Simulation summary

compound & space group & system & method & result & experiment \\
\hline
LuO₇Si₂Y & C2 & +1.5% uniaxial strain along [010] & HSE06@PBE & theoretical band-gap energy 6.72 eV & - \\
C₄Si₃Sn & P4̄3m & - & GW (G0W0 from PBE) & theoretical minimum vertical band gap 2.500 eV & - \\
VO2 & P21/c & - & MACE-MPA-0 (machine-learned potential) & average volume per atom 9.7 A^3/atom & volume 9.84 Å³/atom (diffraction) \\
C₃Mo₂NZr₂ & R3̄m & - & PBEsol & ρ_calc 7.811 g/cm3; mean distance to the closest neighbouring atom 2.214 angstrom; unit cell dimension a 3.172 angstrom; cell length c 31.06 angstrom; average nearest-neighbor distance at the 6-coordinate Mo site 2.189 angstrom & - \\